First-principles data

Within PBE, L10 FeNi [P4/mmm, No. 123] (-2% uniaxial strain along [110]) is found to have a net magnetic moment μ of 1.56 μB per atom. In experiments on unstrained Fe0.5Ni0.5 (alloy, Fm-3m), the saturation moment per atom is 1.69 μB (experimental value quoted from Swartzendruber et al.). Li5SbO5 [C2/m, No. 12] was studied in PBE (remark: doubtful), where its reciprocal of the direction-averaged inverse hole effective mass equals 1.605 m_0. Within r2SCAN+D3(BJ), NbF5 [I4/m, No. 87] (remark: doubtful) is found to have a reciprocal of the direction-averaged inverse hole effective mass of 7.886 m_0. Mo4S5SeTe2 [Cm] (+1.5% biaxial strain in the (100) plane, other dimensions held) was studied in PBE0@PBE, where its computed energy gap equals 1.55 eV. MoAg [Cmmm, No. 65] (+2.4% uniaxial strain along [100]) was studied in MACE-MPA-0 (machine-learned potential), where its E_strain equals 0.765 meV per atom and its applied uniaxial stress (σ > 0 for tension) equals 0.576 GPa. HfCl4 [P2/c, No. 13] (-1% uniaxial strain along [001]) was studied in PBE+D3(BJ), where its mean atomic volume equals 27.1 Å³ per atom. As measured, unstrained HfCl4 (P2/c) has a volume of 27.35 Å³/atom (diffraction). Within SevenNet-l3i5 (machine-learned potential), BiInO2Se [I4mm, No. 107] is found to have an E_f of -1.01 eV per atom. Li5VNi4O10 [R-3m, No. 166] was studied in PBE+U, where its largest local magnetic moment (spin contribution) equals 1.710 μ_B. Ni2AsBr [P-6m2] (at 5 GPa) was studied in WC, where its mean atomic volume equals 14.9 Å³ per atom. Within WC, HgSnSeTe [R3m] is found to have a density of states N(E) averaged over approximately E_F ± 0.2 eV of 0.400 states/eV per atom. Within PBE, CoNiSi4 [I4_1/amd, No. 141] (remark: doubtful: it includes the strain energy of another functional's geometry) is found to have an E_f of -0.42 eV per atom. In2Ga2AlAs5 [R3m] (R3m order with 14% unlike pairs) was studied in MACE-MPA-0 (machine-learned potential), where its E_rel (reference: R3m ordering, 43% unlike pairs) equals 0.270 meV per atom. Within HSE06, MnTa2NbO8 [Imm2, No. 44] (remark: not the ground state) is found to have a net magnetic moment μ of 0.33 μB per atom. Within PBE, Cd3Zn3S4Se2 [P3m1, No. 156] (-2% biaxial strain in the (0001) plane) is found to have a mean atomic volume of 23.6 Å³ per atom. Within PET-MAD-S 1.6 (machine-learned potential), Li6MgI8 [Fm-3m, No. 225] is found to have a mean atomic volume of 28.7 Å³ per atom. BaTiO3 [Amm2, No. 38] was studied in HSE03, where its computed energy gap equals 3.51 eV. Experiment gives BaTiO3 (tetragonal, P4mm) a band gap of 3.2 eV (approximate).